Computed values

* tetragonal ordered Mg0.8Zn0.2O (I4/m): DFT (r2SCAN) magnetic moment per atom 0.0 μ_B/atom
* trigonal Mg3As2Cl12 (P3): hybrid DFT (HSE06) theoretical band gap Eg 5.0 eV
* BaCoF4 (Cmc21): r2SCAN+U magnetic moment per atom 0.0 μ_B/atom
* Mn3ZnN antiperovskite: DFT (r2SCAN) volumetric mass density 6.59 g/cm3
* orthorhombic KCrCl3 (Pnma): DFT (r2SCAN) V/N 24 Å3/atom
* manganosite (MnO): r2SCAN+U+rVV10 magnetic moment per atom 0.0 μ_B/atom
* LiV2F6 (P42/mnm): r2SCANh theoretical band gap Eg 0.0 eV
* monoclinic LiFeSiO4 (Pc): r2SCAN+U theoretical Eg (direct) 3.25 eV
* Lu2Ir5B4 (Fmmm): DFT (r2SCAN) V/N 13 Å3/atom
* cubic CoAl2 (Fm-3m): DFT (r2SCAN) magnetic moment per atom 0.0 μ_B/atom
* monoclinic CrOF2 (Cc): r2SCAN+U+rVV10 theoretical Eg (direct) 0.36 eV
* hexagonal CsTaCl6 (P6_3mc): a learned potential, harmonic, on a structure that the potential relaxed and DFT didn't lowest zone-center optical phonon frequency (MLIP, imaginary shown as negative) 20 cm⁻¹, MLIP highest zone-center phonon frequency without the non-analytical correction 381 cm⁻¹, phonon ω_min over cell-doubling q (ML potential, < 0 if imaginary) 13 cm⁻¹, most negative phonon frequency (MLIP, 0 if no imaginary modes) 0 cm⁻¹, MLIP maximum phonon frequency 381 cm⁻¹, MLIP-predicted mean phonon wavenumber 158 cm⁻¹
* FrCuCl3 (C2/c): r2SCAN+rVV10 magnetic moment per atom 0.0 μ_B/atom
* hexagonal CrIr3B (P6_3/mmc): DFT (r2SCAN) V/N 13 Å3/atom
* tetragonal CsPd2As2 (I4/mmm): DFT (r2SCAN) volumetric mass density 6.32 g/cm3, cohesive energy 3.43 eV atom⁻¹, D(EF) 0.46 per eV per atom
* α-MnSO4: r2SCAN+rVV10 maximum altermagnetic spin splitting 0.03 eV, mean altermagnetic spin-splitting energy ⟨ΔE⟩ 0.008 eV, stabilization energy of the best altermagnetic state over the best non-altermagnetic state 1.4 meV per magnetic atom
* AuBrF (Ibam): hybrid DFT (HSE06) theoretical band gap Eg 2.2 eV
* monoclinic Ba2ZrB4O10 (C2): DFT (r2SCAN) V/N 11 Å3/atom
* monoclinic MnCrO3(OH) (P2_1): r2SCAN+rVV10 magnetic moment per atom 0.0 μ_B/atom
* orthorhombic LaMgAl2 (Cmmm): DFT (r2SCAN) V/N 25 Å3/atom
* KAuTe (Pmma): DFT (r2SCAN) V/N 34 Å3/atom; vs observed: KAuTe (P63/mmc): volume 30.36 Å³/atom (diffraction)
* LaCBr (C2/m): r2SCAN+rVV10 volumetric mass density 5.08 g/cm3, energy above the convex hull of competing phases 25 meV per atom, cohesive energy 5.79 eV atom⁻¹, D(EF) 0.37 per eV per atom
* cubic TlCu3O4 (Fm-3m): r2SCAN+rVV10 V/N 12 Å3/atom
* orthorhombic ZnMnCl4 (Fdd2): r2SCAN+U maximum altermagnetic spin splitting 0.46 eV, mean altermagnetic spin-splitting energy ⟨ΔE⟩ 0.069 eV, stabilization energy of the best altermagnetic state over the best non-altermagnetic state 2.1 meV per magnetic atom
* triclinic MgMn2Ti2O8 (P-1): DFT (PBE) maximum local magnetic moment 3.12 μ_B, net magnetization 0.00 T, energy by which FM order is favored over the best competing order -21.5 meV per magnetic atom
* cubic MnNi4Ge (F-43m): r2SCAN+rVV10 enthalpy of formation 0.0 eV atom⁻¹
* Cr2VO7 (P63): r2SCAN+U (remark: the magnetic order is undecided) maximum local magnetic moment 2.28 μ_B, net magnetization 0.00 T, energy by which FM order is favored over the best competing order -2 meV per magnetic atom
* orthorhombic Cs4CaCdSe4 (I222), start: r²SCAN: GW (G0W0@r2SCAN) theoretical band gap Eg 3.9 eV
* monoclinic LuYO3 (Cm): DFT (r2SCAN) volumetric mass density 7.78 g/cm3, energy above the convex hull of competing phases 32 meV per atom, cohesive energy 7.23 eV atom⁻¹
* double perovskite NiMnIn2O6: r2SCAN+U maximum local magnetic moment 2.73 μ_B, net magnetization 0.56 T, energy by which FM order is favored over the best competing order 9 meV per magnetic atom; vs observed: ordered moment 3 μB (for Mn, 1.5 K, neutron powder diffraction)
* monoclinic Li4Mg2Ru2O9 (C2/m): DFT (r2SCAN) V/N 9 Å3/atom
* rhombohedral Fe4Mo2O13 (R-3): DFT (r2SCAN) (remark: the magnetic order is undecided) maximum local magnetic moment 3.68 μ_B, net magnetization 0.09 T, absolute spin polarisation at the Fermi level 100 %, energy by which FM order is favored over the best competing order -130 meV per magnetic atom